HSE run on CuFeO2 (space group Pmc21) finished: highest magnetic moment on any atom = 3.72 Bohr magnetons, J_s = 0.00 T, energy gain of the FM state over the most stable alternative spin configuration = -223 meV per magnetic atom; vs observed: CuFeO2 (delafossite, rhombohedral, R-3m): saturation moment per atom = 1.25 μB (powder, in a saturating field, 8 K, pulsed-field magnetization); CuFeO2 (R-3m): ordered moment = 4.4 μB (for Fe, by neutron diffraction)
GGA-PBEsol run on Co2TiIn (space group Fm-3m) finished: ρ = 8.67 g/cm^3, signed distance to the hull of all other phases (positive above) = -10 meV per atom, density of states at the Fermi energy = 0.40 per eV per atom
r²SCAN run on K3CuSb2 (space group P21/c) finished: magnetization M = 0.00 μ_B/atom
r²SCAN+rVV10 fit to orders run on GdIBr (space group P63mc) finished: magnon band width W_mag (fit to spin configurations) = 74 meV, θ_CW (fit to energies of magnetic configurations) = 714 K, magnetic ordering temperature T_ord in the mean-field approximation (energy-mapping method) = 714 K
r²SCAN+U+rVV10 run on triclinic BiNiO3 finished: highest magnetic moment on any atom = 1.66 Bohr magnetons, J_s = 0.00 T, energy gain of the FM state over the most stable alternative spin configuration = -62.5 meV per magnetic atom; vs observed: ordered moment = 1.76 μB (for Ni, 5 K, neutron powder diffraction)
r²SCAN run on Zr5FeAu2 (space group Cmcm) finished: E_form = -0.33 eV atom⁻¹
r²SCAN run on BaGa2MoS6 (space group C2/c) finished: ρ = 4.02 g/cm^3, signed distance to the hull of all other phases (positive above) = 224 meV per atom, cohesive energy (E_coh) = 4.16 eV atom⁻¹
r²SCAN+rVV10 run on LaNdMn2As2Te2 (space group Pmm2) (remark: 4f moments left out) finished: highest magnetic moment on any atom = 4.02 Bohr magnetons, J_s = 0.00 T, energy gain of the FM state over the most stable alternative spin configuration = -367 meV per magnetic atom
HSE run on Ba2ScSi2O7Br (space group P4bm) finished: Young's modulus calculated with HSE06 = 116 GPa, rigidity modulus = 45.1 GPa, bulk modulus calculated with the HSE06 hybrid functional = 91 GPa, polycrystalline Poisson's ratio = 0.287
r²SCAN run on D8₈ Mn5Si3 finished: highest magnetic moment on any atom = 3.25 Bohr magnetons, J_s = 1.62 T, absolute spin polarisation at the Fermi level = 8 %, energy gain of the FM state over the most stable alternative spin configuration = 88 meV per magnetic atom; vs observed: ordered moment = 2.3 μB (for Mn, the largest of the sites' moments)
r²SCAN run on Co4RhGa8 (space group P4/mmm) finished: calculated electronic band gap = 0.00 eV
PET-MAD, harmonic, on a structure that the potential relaxed and DFT didn't run on Sr4O3 (space group P4/nmm) finished: lowest zone-center optical phonon frequency (MLIP, imaginary shown as negative) = 14 cm⁻¹, highest Γ-point phonon frequency without LO-TO splitting (machine-learning potential) = 439 cm⁻¹, MLIP-predicted frequency of the softest cell-doubling mode (negative for an unstable mode) = 4 cm⁻¹, MLIP minimum phonon frequency ω_min (negative if imaginary, otherwise 0) = 0 cm⁻¹, phonon ω_max (MLIP) = 439 cm⁻¹, MLIP-predicted mean phonon wavenumber = 197 cm⁻¹